First-principles data

crystal & space group & system & experiment & functional & remark & result \\
\hline
PbO & P4/nmm, #129 & - & formation enthalpy = -219 kJ/mol (litharge (red), 298.15 K) & r2SCAN, corrected for spin-orbit coupling & - & formation enthalpy -1.1 eV/atom \\
jalpaite (Ag3CuS2) & - & - & a = 8.671, c = 11.757 Å (jalpaite, 298 K) & RPBE & - & lattice parameter a 9.487 angstrom; c 11.412 angstrom \\
C14 TiCr2 & P63/mmc & - & - & LAK & - & Ti spin magnetic moment ms 0.05 μ_B; Cr spin magnetic moment ms 2.69 μ_B \\
full-Heusler Co2FeSi & - & - & a = 5.64 Å (L2_1 Heusler, powder X-ray diffraction) & vdW-DF2 & - & lattice parameter a 5.742 angstrom \\
Li2Mo2O5(SeO3)2 & Pmn21 & - & - & r2SCAN+D4 & - & lattice parameter a 8.252 angstrom; unit-cell parameter b 16.581 angstrom; c 19.136 angstrom \\
Heusler Ni2TiGa & - & - & volume = 12.71 Å³/atom (diffraction) & B3LYP & - & mean atomic volume 13 Å3/atom \\
rock-salt AgBr & - & - & electronic permittivity = 4.62 (298 K) & RPBE & - & electronic contribution to the dielectric constant 5.39 \\
C15 Laves phase CeIr2 & - & - & - & r2SCAN & - & formation enthalpy -0.8 eV/atom \\
YbCl2 & Pbca, #61 & - & a = 6.7, b = 13.18, c = 6.96 Å (diffraction, on the paper's own axes) & revPBE & - & lattice parameter a 6.869 angstrom; unit-cell parameter b 13.532 angstrom; c 7.065 angstrom \\
orthorhombic Sb2S3 & - & - & a = 11.311, b = 3.836, c = 11.229 Å (diffraction, on the paper's own axes) & BEEF-vdW & - & lattice parameter a 12.157 angstrom; unit-cell parameter b 3.896 angstrom; c 11.547 angstrom \\
zinc-blende GaAs & F-43m, #216 & geometry optimized at the r²SCAN+rVV10 level & refractive index = 3.6 (zincblende, single crystal, n0) & r2SCAN & of the electrons alone, at long wavelengths & n 3.38; Δn 0.000 \\
B2 FeAl & - & - & - & r2SCAN-L & in its own antiferromagnetic order & magnetic moment 0.0 μB/atom \\
Li2GeO3 & Cmc2_1, #36 & - & - & r2SCAN+D4 & - & K0 78 GPa \\
Sr(N3)2 & Fddd & - & - & B3LYP & of the electrons alone, at long wavelengths & n 1.64; Δn 0.353 \\
chalcopyrite CdSiAs2 & - & - & a = 5.884, c = 10.882 Å (chalcopyrite, 298 K) & B3LYP & - & lattice parameter a 5.991 angstrom; c 11.175 angstrom \\
RhSi & P2_1/c, #14 & - & RhSi (P213): formation enthalpy = -122.17 kJ/mol, or -0.63312 eV/atom & r2SCAN+D4 & - & formation enthalpy -0.9 eV/atom \\